r2SCAN predicts that YScZnIn in F-43m has a lattice constant a of 7.124 Å, a density of 5.770 g/cm³ and a mean distance to the nearest neighbour of 3.085 Å.
PBEsol predicts that η-AuSn4 in Ccce has a lattice constant a of 6.490 Å, a lattice constant b of 11.76 Å, a lattice constant c of 6.523 Å, a density of 8.959 g/cm³ and a mean distance to the nearest neighbour of 2.861 Å. Measurements on AuSn4 (Ccce) find a = 6.516 Å (298 K, Bond X-ray diffractometry, on the paper's own axes). Measurements on AuSn4 (η, PtSn4 type, Aea2) find a density of 9.2 g/cm³.
r2SCAN predicts that Hf6IrGa2 in P-62m (at 8 GPa) has a lattice constant a of 7.680 Å, a lattice constant c of 3.281 Å, a density of 13.90 g/cm³, a mean distance to the nearest neighbour of 2.753 Å and a mean distance from the Ir site to its 6 nearest neighbours of 2.619 Å.
r2SCAN predicts that Nb3MoRu2 in P4/mmm (uniaxially strained by +0.75% along [001]) has a lattice constant a of 3.181 Å, a lattice constant c of 9.577 Å, a density of 9.884 g/cm³, a mean distance to the nearest neighbour of 2.734 Å, a shortest distance from Mo to its first shell of neighbours of 2.738 Å and a longest distance from Mo to its first shell of neighbours of 2.738 Å.